Simulation summary

* W₂IrB₇ [P6̄m2]: r2SCAN volume 9.1 Å³/atom
* Mn₂HF₃ [P4̄2₁m]: r2SCAN+U volume 12.5 Å³/atom
* Ba₂OICl [Ima2]: r2SCAN+rVV10 volume 32.3 Å³/atom
* Pd₃AgCd₄ [P4/mmm], spin-restricted: r2SCAN volume 17.4 Å³/atom
* Ra₂ZrTiO₆ [P4mm]: r2SCANh volume 14.4 Å³/atom
* CdAl₄S₇ [C2]: r2SCANh volume 22.1 Å³/atom
* BaCrMnAs2 [Cccm]: r2SCAN volume 22.9 Å³/atom
* Li₅Nd₄LuSe₂S₈ [R3̄m]: r2SCAN volume 22.2 Å³/atom
* SrPd₅Ge₃ [Cmcm]: r2SCAN volume 18.4 Å³/atom
* KOH·2H₂O [P4/nmm]: r2SCAN+rVV10 volume 8.6 Å³/atom
* Lu₂InN₃ [P3̄m1]: r2SCAN volume 13.1 Å³/atom
* LiScTiO₄ [Ima2]: r2SCAN volume 11.3 Å³/atom
* V₇O₆F₂ [R3̄m]: r2SCAN+U+rVV10 volume 10.3 Å³/atom
* hR24-tungsten triboride: PBE volume 8.6 Å³/atom
* Pt₄B₃ [Cm]: PBE volume 13.9 Å³/atom
* Rb₂CuAsSe₄ [Fddd]: r2SCAN+rVV10 volume 29.4 Å³/atom
* NaBa₂O [Cmme]: HSE06 volume 45.2 Å³/atom
* CuMn2S3 [Cc]: r2SCAN volume 19.6 Å³/atom
* CsCrF3 [I4/mcm]: r2SCAN+rVV10 volume 16.3 Å³/atom
* RbPtP [P6̄m2]: r2SCAN+rVV10 volume 25.1 Å³/atom
* TaFe4Al8 [I4/mmm]: r2SCAN volume 13.7 Å³/atom
* K₂ZrF₆ (potassium zirconium fluoride) [C2/c]: PBE volume 15.3 Å³/atom [measured: volume 14.49 Å³/atom (295 K, diffraction)]
* LiMnO₃ [C2/m]: HSE06 volume 10.1 Å³/atom
* YMn6Ga2Al4 [Amm2]: r2SCAN volume 15.8 Å³/atom
* Fe2In2Cr7S16 [R3m]: r2SCAN volume 19.2 Å³/atom
* Cs₂RbInCl₆ [R3]: r2SCAN+rVV10 volume 35.0 Å³/atom
* KCdAu₃(CN)₆ [P312]: r2SCAN volume 19.7 Å³/atom [measured: volume 19.53 Å³/atom (205 K, diffraction)]
* NiZr₄S₈ [P3m1]: r2SCAN volume 21.1 Å³/atom
* Cu₂Ge₂O₇ [C2/m]: r2SCAN volume 11.3 Å³/atom
* Li3Cr3Te4I4 [R3m]: r2SCAN volume 29.1 Å³/atom
* GdFe₂Ni₃ [P6/mmm]: PBE volume 14.3 Å³/atom
* Lu₂Pd₂Pb [P4/mbm]: r2SCAN volume 21.3 Å³/atom [measured: volume 21.07 Å³/atom (diffraction)]